* SC16 GaAs (Pa-3), +1% uniaxial strain along [001]: HSE06 hybrid DFT volume per atom 21.2 Å3/atom [experiment: unstrained GaAs (F-43m): volume = 22.59 Å³/atom (diffraction)]
* CuHfP (No. 187): WC volume per atom 14.5 Å3/atom